Calculations on D019 GaFe$_3$ with CHGNet 0.3.0 (machine-learned potential) yield a volume of 12.1 Å³ per atom. Experimentally, GaFe3 (Pm-3m) has a volume of 12.45 Å³/atom (diffraction).

Calculations on Zn$_3$Hg$_2$MgTe$_6$ (Pmm2, #25) with HSE06 hybrid DFT yield a volume of 31.8 Å³ per atom.